Computed values

When Zr₄Mg₅Y in Cmmm, no. 65 is calculated with r²SCAN, the heat of formation is 0.00 eV/atom.
When Ba2AlTaO6 in Fm-3m is calculated with HSE06, the heat of formation is -3.11 eV/atom.
When pyrochlore dysprosium titanate is calculated with r²SCAN, the heat of formation is -3.67 eV/atom.
When anti-bixbyite beryllium phosphide is calculated with HSE06, the heat of formation is -0.30 eV/atom.
When V₂MgN₃ in P6₃/mcm, no. 193 is calculated with r²SCAN, the heat of formation is -1.22 eV/atom.
We ran HSE06 on ThCr2Si2-type Zn₂BaP₂ and found that its heat of formation is -0.79 eV/atom.
When HfSn2S4 in C2/m is calculated with r²SCAN+rVV10, the heat of formation is -1.05 eV/atom.
When Rh3AlBi2 in P-62m is calculated with r²SCAN, the heat of formation is -0.16 eV/atom.
When NiSeS in F4̄3m, no. 216 is calculated with r²SCAN+rVV10, the heat of formation is -0.33 eV/atom.
When wurtzite magnesia in P6₃mc, no. 186 is calculated with r²SCAN, the heat of formation is -2.86 eV/atom. Experiment gives MgO (Fm-3m) a formation enthalpy of -600 kJ/mol (powder, tabulated experimental enthalpy).
When Al₅Nb in R3̄c, no. 167 is calculated with r²SCAN, the heat of formation is -0.26 eV/atom.
When InY₃N₃ in P4/mmm, no. 123 is calculated with r²SCAN, the heat of formation is -1.54 eV/atom.
When GeMoO₄ in C2/m, no. 12 is calculated with r²SCAN, the heat of formation is -1.94 eV/atom.
When TaZrCN in P4/mmm, no. 123 is calculated with r²SCAN, the heat of formation is -1.23 eV/atom.
We ran r²SCAN on MnZnSe₂ in I4̄2d, no. 122 and found that its heat of formation is -0.89 eV/atom.
When Ni₂BiO₄ in Fd3̄m, no. 227 is calculated with r²SCAN, the heat of formation is -1.10 eV/atom.